First-principles data

[r2SCAN] strontium lutetium iron oxide SrLuFe2O5 (P4/mmm): E_f = -2.5 eV atom⁻¹
[r2SCAN+D3(BJ)] intermetallic Nb7Mo (P4/mmm), (110) in-plane biaxial strain of +0.75%: cell volume per atom = 17 Å^3/atom
[r2SCAN] strontium chromium oxide Sr4Cr3O10 (I4/mmm), (001) in-plane biaxial strain of -0.8% (remark: not the ground state): strain along the (001) plane normal = 0.333 %
[HSE06] Cu2CdGeS4 (copper cadmium germanium sulfide) (Aem2): cell volume per atom = 20 Å^3/atom [experimental value: Cu2CdGeS4 (Pmn21): volume = 19.85 Å³/atom (diffraction)]